Computed values

Ba8Sb4H2O [I4/mmm], (114) face by r²SCAN+rVV10 → surface energy 0.61 J/m2
Mg32Si15P [Im-3m], spin polarization neglected by r²SCANh → calculated band gap 0.00 eV
Gd3Tl5 [Cmcm] by r2SCAN → shear modulus 23 GPa, Young's modulus 60 GPa
ScPt2In2 [Pmmn] by r2SCAN → density 10.95 g/cm³, energy above competing phases 10 meV/atom, cohesive energy 4.93 eV/atom, states at Fermi level 0.46 per eV per atom
PbCuAsO4 [P-1] by HSE06 → calculated band gap 3.24 eV
KZnAs [P4/nmm] by r²SCAN+rVV10 → volume 23.6 Å³/atom; vs lab value: KZnAs (P63/mmc): volume 26.43 Å³/atom (diffraction)
Ni3Si4 [R-3m], (10-14) face by r2SCAN (remark: on (10−14), with the saddle 0.42 eV below the gas) → barrier to splitting gaseous H2S in r2SCAN 0.00 eV
Sr15Ni16ZrO48 [P1] by r²SCAN+U → volume 12.0 Å³/atom
LiAcS2 [P2_1/c] by r²SCAN+rVV10 → shear modulus 30 GPa, Young's modulus 77 GPa
Be2GeSiP4 [I-4] by a search for surface states (r²SCAN) → calculated reach of empty surface states into the gap 0.32 eV, calculated reach of filled surface states into the gap 0.00 eV, calculated part of the gap that surface states fill 0.32 eV
Lu6Al2C [Fm-3m] by r²SCAN+rVV10 → bulk modulus 72 GPa
LiGaPo2 [I-42d] by r2SCAN → elongation of the equilibrium shape 1.09, flatness of the equilibrium shape 1, share of the equilibrium shape on its main form of face 46.9 %, mean surface energy of the equilibrium shape 0.28 J/m², sphericity of the equilibrium shape 0.93
Zr4FeZn3 [Im-3m] by r2SCAN → energy of formation -0.22 eV/atom
FePt8 [I4/mmm] by r2SCAN → density 19.86 g/cm³, energy above competing phases -17 meV/atom, cohesive energy 5.74 eV/atom, states at Fermi level 0.84 per eV per atom
Ca7Mg(O2)8 [P1], (011) face by r2SCAN → surface energy 0.77 J/m2
CuAl2Cr3S8 [R3m] by r2SCAN → largest atomic moment 2.73 μB, magnetisation 0.00 T, lead of parallel spins over the best other order -6 meV per magnetic atom
K2ZnCl2F2 [I4/mmm] by a hybrid's calculation of manganese's light (HSE06 ΔSCF on r²SCAN+U's structure, scaled to measurement) → energy of Mn²⁺'s emission 2.213 eV
La16Mo7O44(SeO4) [Cm] by HSE06 → volume 16.0 Å³/atom
LiCaBr3 [P2_1/m] by r²SCAN+rVV10 → volume 28.9 Å³/atom
FeCo7 [Fm-3m] by r2SCAN → elongation of the equilibrium shape 1, flatness of the equilibrium shape 1, mean surface energy of the equilibrium shape 2.584 J/m², formation energy of a 5 nm particle 0.207 eV per atom, sphericity of the equilibrium shape 0.97
Al31Bi [Pm-3m] by r2SCAN → energy of formation 0.06 eV/atom
Pd7B3 [P63mc], species: O2 by r2SCAN → energy given off on taking up O2 7.99 eV per molecule, mass that the first step takes up as O2 2.1 %
Cs3CuS2 [R-3c], (21-31) face by r²SCAN+rVV10 (remark: may be polar) → surface energy 0.35 J/m2
MgV2O4 [I4_1/a], point defect v_V^{×}, V-rich chemical potentials by r²SCAN+U → defect formation energy 3.98 eV